1. HfTe$_2$ (hafnium ditelluride), nanosheet: LDA (remark: doubtful) mean density of states in a window of roughly ±0.2 eV centred on E$_F$ 0.300 states/eV per atom
2. LaFeO3 (space group Pm-3m): PBEsol atomic volume 11.1 A^3/atom; vs experiment: LaFeO3 (Pnma): volume 12.10 Å³/atom (50 K, diffraction)
3. rhombohedral LaBiAl$_2$O$_6$ (space group R32, No. 155), under 7.5 GPa pressure: PBEsol atomic volume 10.4 A^3/atom
4. rhombohedral RbCd$_4$As$_3$ (space group R$\bar{3}$m, No. 166): PBE (remark: doubtful) mean density of states in a window of roughly ±0.2 eV centred on E$_F$ 0.034 states/eV per atom
5. orthorhombic Ag$_5$NiSn$_2$ (space group Pmm2, No. 25): LDA unit-cell parameter a 4.566 Å, unit-cell edge length b 5.714 Å, c 5.099 Å, ρ 10.43 g/cm³, mean nearest-neighbour distance 2.771 Å, minimum distance from Ni to its nearest neighbors 2.684 Å
6. RuRhCo2 (space group P3m1), -1.5% biaxial strain in the (0001) plane: rSCAN mean density of states in a window of roughly ±0.2 eV centred on E$_F$ 0.958 states/eV per atom, Fermi velocity averaged over the Fermi surface 3.792 10⁵ m/s, spin polarisation in the vicinity of the Fermi level -19.61 %, largest atomic spin magnetic moment 1.908 Bohr magnetons
7. LiCdH2 (space group P4/mmm), at 2.5 GPa: PBEsol mean density of states in a window of roughly ±0.2 eV centred on E$_F$ 0.165 states/eV per atom, Fermi velocity averaged over the Fermi surface 9.409 10⁵ m/s
8. Al3As2P (space group Cmc21): SCAN theoretical smallest direct gap 2.431 eV
9. cubic spinel zinc gallate: PBE unit-cell parameter a 8.453 Å, ρ 5.913 g/cm³, mean nearest-neighbour distance 2.005 Å; vs experiment: a = 8.32 Å (spinel), density 6.1544 g/cm³
10. orthorhombic AlWN$_2$ (space group Imm2, No. 44): PET-OMat-S (machine-learned potential) polycrystalline shear modulus in the Voigt-Reuss-Hill approximation 136.8 GPa, Hill Young's modulus E$_H$ 351.3 GPa, Poisson's ratio from the Hill-averaged bulk and shear moduli 0.284, v$_L$ (polycrystal) 6.638 km/s, speed of sound (shear waves, polycrystal) 3.647 km/s, Θ$_D$ (elastic) 568.8 K
11. orthorhombic Hf$_2$ZrSiO$_8$ (space group Cmmm, No. 65): PBEsol hole eff. mass (directional harmonic avg.) 2.233 m_0
12. monoclinic ordered W$_{0.5}$Mo$_{0.5}$SSe (space group Pm, No. 6), biaxially strained by -1.5% in the (001) plane: rev-vdW-DF2 hole eff. mass (directional harmonic avg.) 0.938 m_0, E$_{strain}$ 7.060 meV per atom, mean biaxial stress (tension positive) -3.889 GPa
13. hexagonal hafnium diboride, biaxially strained by +2.4% in the (0001) plane: MACE-MPA-0 (machine-learned potential) E$_{strain}$ 19.41 meV per atom, mean biaxial stress (tension positive) 12.89 GPa
14. orthorhombic TiNb$_3$Ru$_4$ (space group Cmmm, No. 65): SevenNet-l3i5 (machine-learned potential) lowest zone-centre optic mode frequency (negative when imaginary) -44.77 cm-1
15. monoclinic ordered MoS$_{1.75}$Se$_{0.25}$ (space group Pm, No. 6), biaxially strained by -3% in the (001) plane: GFN1-xTB (tight binding) (remark: doubtful: it relaxed to a cell whose proportions differ from the given one's by over 8%) theoretical smallest direct gap 1.466 eV
16. trigonal ordered MgSe$_{0.25}$Te$_{0.75}$ (space group P3m1, No. 156): SCAN m$_e$* 0.23 m_0
17. μ-Nb6Co7 (space group R-3m), +3% biaxial strain in the (0001) plane, other dimensions held: PET-OMat-S (machine-learned potential) E$_{strain}$ 31.62 meV per atom, mean biaxial stress (tension positive) 11.50 GPa
18. monoclinic ordered Ga$_{0.8}$Al$_{0.2}$As$_{0.2}$P$_{0.2}$Sb$_{0.6}$ (space group Cm, No. 8), uniaxial [001] strain of -1.5%: PBE (remark: doubtful: the gap is so narrow that the bands may be inverted) m$_e$* 0.03 m_0
19. rhombohedral AgGaSn$_2$O$_6$ (space group R3, No. 146): SevenNet-0 (machine-learned potential) (remark: without LO-TO splitting) top zone-centre optical mode 632 cm-1
20. orthorhombic PbBr$_2$ (lead bromide) (space group Cmce, No. 64), biaxially strained by -1% in the (001) plane: rev-vdW-DF2 theoretical E$_g$ 2.42 eV; vs experiment: unstrained PbBr2 (Pnma): band gap 4.23 eV (from exciton spectrum)
21. orthorhombic BiTaSe$_4$ (space group Cmmm, No. 65): HSE06 theoretical E$_g$ 0.00 eV
22. ordered Hf$_{0.25}$Zr$_{0.25}$Ti$_{0.5}$Se$_2$, nanosheet: PBEsol electron work function 5.32 eV
23. orthorhombic RuS$_2$ (ruthenium disulfide) (space group Pnnm, No. 58): MACE-MPA-0 (machine-learned potential) atomic volume 15.7 A^3/atom; vs experiment: RuS2 (Pa-3): volume 14.72 Å³/atom (diffraction)
24. rhombohedral ordered PbZr$_{0.5}$Ti$_{0.5}$O$_3$ (space group R3m, No. 160), biaxially strained by -0.5% in the (0001) plane: r2SCAN theoretical E$_g$ 2.98 eV
25. hexagonal ZnO (zinc oxide) (space group P6$_3$/mmc, No. 194): PBEsol theoretical E$_g$ 0.62 eV; vs experiment: ZnO (phase not stated): band gap 3.37 eV (bulk literature value)
26. BiBr$_3$ (bismuth bromide), nanosheet: PBEsol+D3(BJ) EA 4.12 eV
27. orthorhombic CdHgZnSe$_3$ (space group Imm2, No. 44): revPBE formation energy per atom -0.55 eV per atom
28. orthorhombic PdTiGe$_2$ (space group Pmm2, No. 25): MACE-MPA-0 (machine-learned potential) (remark: doubtful: it relaxed to a cell whose proportions differ from the given one's by over 8%) polycrystalline shear modulus in the Voigt-Reuss-Hill approximation 24.91 GPa, Hill Young's modulus E$_H$ 69.53 GPa, Poisson's ratio from the Hill-averaged bulk and shear moduli 0.396, v$_L$ (polycrystal) 4.344 km/s, speed of sound (shear waves, polycrystal) 1.806 km/s, Θ$_D$ (elastic) 240.0 K
29. hexagonal tungsten carbide (space group P$\bar{6}$m2, No. 187): SevenNet-0 (machine-learned potential) (remark: without LO-TO splitting) top zone-centre optical mode 467 cm-1
30. tetragonal Cu$_2$CdO$_4$ (space group I4$_1$/amd, No. 141), with the lattice vectors of Cu$_2$ZnO$_4$: LDA mean density of states in a window of roughly ±0.4 eV centred on E$_F$ 0.454 states/eV per atom
31. trigonal ordered Mg$_{0.5}$Zn$_{0.5}$O (space group P3m1, No. 156): r2SCAN atomic volume 11.8 A^3/atom
32. Ge3P4 (space group Fd-3m): PBEsol mean density of states in a window of roughly ±0.4 eV centred on E$_F$ 0.492 states/eV per atom